Simulation summary

| Compound | Symmetry | Theory | Result | measured |
|---|---|---|---|---|
| majindeite (Mg2Mo3O8) | - | DFT-r2SCAN | formation energy from the elements -2.43 eV atom⁻¹ | - |
| KBaGeP2 | Fmmm | DFT-r2SCAN | mean atomic volume 30.8 Å^3/atom | - |
| Fe2BeSi | Fm-3m, cubic | DFT-PBE | formation energy from the elements -0.39 eV atom⁻¹ | - |
| ScCuBe2 | Cmcm, orthorhombic | DFT-r2SCAN | formation energy from the elements -0.12 eV atom⁻¹ | - |
| TaMoTc2 | Fm-3m | DFT-r2SCAN | density ρ 12.69 g/cm3; ΔE vs. competing phases 62 meV/atom; E_coh per atom 6.76 eV atom⁻¹; Fermi-level density of states 0.67 per eV per atom | - |
| zirconium digermanide | Cmcm, orthorhombic | DFT-r2SCAN | mean atomic volume 18.3 Å^3/atom | volume 17.78 Å³/atom (diffraction) |
| ThNCl | P4/nmm | DFT-r2SCAN | optical dielectric constant calculated with r2SCAN 5.45 | - |
| HfNiIr6 | P4/mmm, tetragonal | DFT-r2SCAN | formation energy from the elements -0.34 eV atom⁻¹ | - |